As measured, HAlO2 (Pnma) has a volume of 7.38 Å³/atom (diffraction).
Task: estimate the DFT-HSE06 result for HAlO2 (space group R3m).
Answer: average volume per atom 7.9 Å³ per atom

When NbTe2 (C2/m) at ambient pressure is measured, the volume is 26.20 Å³/atom (diffraction).
Q: What does r2SCAN+D3(BJ) give for 1T-NbTe2 (space group P-3m1) (at 0.5 GPa)?
A: The average volume per atom is 26.5 Å³ per atom.

Q: What does DFT-PBEsol give for AgBS2 (space group I-42d) (-2% biaxial strain in the (001) plane)?
A: The average volume per atom is 15.5 Å³ per atom.

Q: What does r2SCAN+SOC give for LaMoN3 (space group Pmc2_1)?
A: The average volume per atom is 13.7 Å³ per atom.

Task: estimate the DFT-r2SCAN result for BeZnCd2SeTe3 (space group Amm2).
Answer: average volume per atom 28.6 Å³ per atom

When unstrained TaNO (C2/m) is measured, the volume is 13.51 Å³/atom (diffraction).
Task: estimate the DFT-PBEsol result for γ-TaNO (-1.2% biaxial strain in the (100) plane).
Answer: average volume per atom 13.2 Å³ per atom

Q: What does DFT (LDA) give for Ti2Se3 (space group R-3c) (+1% biaxial strain in the (0001) plane)?
A: The average volume per atom is 19.5 Å³ per atom.

In experiments on SiO2 (P3121) at ambient pressure, the volume is 12.62 Å³/atom (diffraction).
Q: What does DFT-HSE06 give for SiO2 (space group R32) (at 5 GPa)?
A: The average volume per atom is 14.8 Å³ per atom.

Q: What does rVV10 give for SrPbCu2O2S2 (space group P3m1)?
A: The average volume per atom is 18.9 Å³ per atom.

Q: What does r2SCAN+D3(BJ)-ATM give for AgCuZn4 (space group C2/m)?
A: The average volume per atom is 13.8 Å³ per atom.

Q: What does r2SCAN+SOC give for ZnSnBi2 (space group I-42d) (+0.75% uniaxial strain along [001])?
A: The average volume per atom is 35.1 Å³ per atom.

Task: estimate the DFT-r2SCAN result for Mg4GeSe5 (space group I4/m) (+0.5% biaxial strain in the (001) plane).
Answer: average volume per atom 21.1 Å³ per atom